First-principles data

r²SCAN gives rhombohedral alite (tricalcium silicate) a volume of 13.6 Å³/atom. When Ca3SiO5 (R3m) is measured, the volume is 13.10 Å³/atom (diffraction).
GGA-PBEsol predicts that FeCoAl2 [Fm-3m, #225] (at p = 5 GPa) has a volume of 11.1 Å³/atom.
r2SCAN+D3(BJ)+SOC gives SrAg5 [F-43m, #216] a volume of 20.3 Å³/atom. In experiments on SrAg5 (P6/mmm), the volume is 21.29 Å³/atom (diffraction).
GGA-PBEsol gives GaAsS4 [I-4, #82] a volume of 23.3 Å³/atom.
MACE-MPA-0 (machine-learned potential) predicts that Nb5Ni [Cmmm, #65] (-1% isotropic strain within the (001) plane) has a volume of 16.9 Å³/atom. Experiment gives unstrained Nb5Ni (Fd-3m) a volume of 16.44 Å³/atom (diffraction).
GGA-PBEsol predicts that β-W-type Nb3In (+1% isotropic strain within the (110) plane) has a volume of 18.3 Å³/atom. As measured, unstrained Nb3In (Pm-3n) has a volume of 18.64 Å³/atom (diffraction).
GGA-PBEsol predicts that spinel CdIn2O4 [Fd-3m] (-2.4% biaxial strain in the (111) plane) has a volume of 13.5 Å³/atom. Experiment gives unstrained CdIn2O4 (Fd-3m) a volume of 13.75 Å³/atom (diffraction).
MACE-MPA-0 (machine-learned potential) gives magnesium cyanamide [R-3m, #166] (+1% isotropic strain within the (0001) plane) a volume of 11.7 Å³/atom.